Computed values

- Ti3Cu4 (I4/mmm): r²SCAN+rVV10 average volume per atom 14 A^3/atom; vs experiment: volume 13.86 Å³/atom (diffraction)